compound  space group  case  method  remark  result  experiment
Ba2ZnMoO6  Fm-3m  at 16 GPa  HSE06@PBE  -  calculated electronic band gap 4.0 eV  -
RuNbO4  No. 119  -  MACE-MPA-0 (machine-learned potential)  -  mean atomic volume 13 Å³ per atom  -
Hf4CN3  Cmmm  +1% biaxial strain in the (001) plane, other dimensions held  GGA-PBE  -  density of electronic states g(E) within roughly 0.2 eV on either side of the Fermi level 0.278 states/eV per atom; energy relative to the unstrained structure 4.512 meV/atom; mean in-plane normal stress in the tension-positive convention 5.872 GPa  -
Ta  No. 225  -  LDA  -  density of electronic states g(E) within roughly 0.2 eV on either side of the Fermi level 1.206 states/eV per atom; Fermi-surface average of vF 5.833 10⁵ m/s  -
Ga5P4As  R3m  -  GGA-PBE  -  calculated electronic band gap 1.1 eV  GaP0.8As0.2 (alloy, F-43m): band gap 2.06 eV (polycrystal, indirect, photovoltaic and luminescence)
Sr2AlTaTe6  C2/m  -  GGA-PBEsol  doubtful  density of electronic states g(E) within roughly 0.2 eV on either side of the Fermi level 0.265 states/eV per atom  -
ScAl2N3  No. 8  under uniaxial strain of +1.2% in the [100] direction  GGA-PBE  -  longest center-to-vertex distance in the Sc coordination polyhedron 2.146 Å; mean lateral strain ε_lat -0.341 %  -
NbCoSn  F-43m  -  GW (G₀W₀@PBE)  -  calculated smallest valence-to-conduction band gap at the same k-point 1.609 eV  -
vacancy-ordered double perovskite Cs2PtCl6  No. 225  -  rev-vdW-DF2  -  calculated electronic band gap 1.8 eV  optical gap 2.16 eV (powder)
LiYCu4  No. 216  -  GGA-PBE  -  density of electronic states g(E) within roughly 0.2 eV on either side of the Fermi level 0.630 states/eV per atom  -
SrV2F8  No. 12  -  PBE+U  -  net spin moment 0.4 μB per atom  -
stishovite (SiO2)  -  +6.75% [001]/[110] shear strain  BKS (force field)  -  energy relative to the unstrained structure 29.95 meV/atom; shearing stress 18.64 GPa  -
In3GaSbAs3  Pmm2  -1% biaxial strain in the (001) plane  PET-OMat-S+D3(BJ) (machine-learned potential)  -  mean atomic volume 28 Å³ per atom  -
wurtzite BeTe  P63mc  -1.2% biaxial strain in the (0001) plane  HSE06@PBE  -  calculated electronic band gap 2.8 eV  unstrained BeTe (F-43m): band gap 2.8 eV
YSc2GaN4  No. 166  in the YSc2InN4 lattice  HSE  -  calculated electronic band gap 1.6 eV  -
IrCoAl4  Cmmm  -0.75% uniaxial strain along [100]  GGA-PBEsol  -  density of electronic states g(E) within roughly 0.2 eV on either side of the Fermi level 0.427 states/eV per atom; energy relative to the unstrained structure 0.930 meV/atom; σ (uniaxial, tension positive) -2.480 GPa  -
ordered Hf0.75Zr0.25O2  No. 111  -  GGA-PBEsol  -  conduction-band effective mass 0.84 m_0  -
double perovskite Ba2CaMoO6  -  +3% isotropic strain within the (001) plane  SCAN  doubtful  reciprocal of the direction-averaged inverse hole effective mass 1.898 m_0  -
Bi3Sb3Se4Te5  No. 8  -  PET-OMat-S+D3(BJ) (machine-learned potential)  -  incompressibility 34 GPa  -
LiBi  No. 123  -  WC  -  density of electronic states g(E) within roughly 0.2 eV on either side of the Fermi level 0.320 states/eV per atom; Fermi-surface average of vF 13.14 10⁵ m/s  -
ZrPb2O6  No. 21  at 1.5 gigapascals  r²SCAN  -  mean atomic volume 25 Å³ per atom  -
ordered Ge0.75Si0.25O2  No. 10  +2% isotropic strain within the (100) plane  GW (G₀W₀@PBE)  -  calculated electronic band gap 4.2 eV  -
ordered Hf0.75Ti0.25N  No. 221  -  AM05  -  density of electronic states g(E) within roughly 0.2 eV on either side of the Fermi level 0.384 states/eV per atom  -
ordered Ga0.75Al0.25As  No. 38  -  GGA-PBE  -  conduction-band effective mass 0.03 m_0  -